Computed values

[rVV10] NiC2N2S2 (C2/m, No. 12): maximum local spin moment = 1.342 μ_B [observed: ordered moment = 1.75 μB (for Ni, 1.5 K, neutron powder diffraction)]
[HSE06] Y2Ir3Si5 (C2/c), In substituting for Si (site 3 of 3), 1 in 20: ΔE_sub = 1.66 eV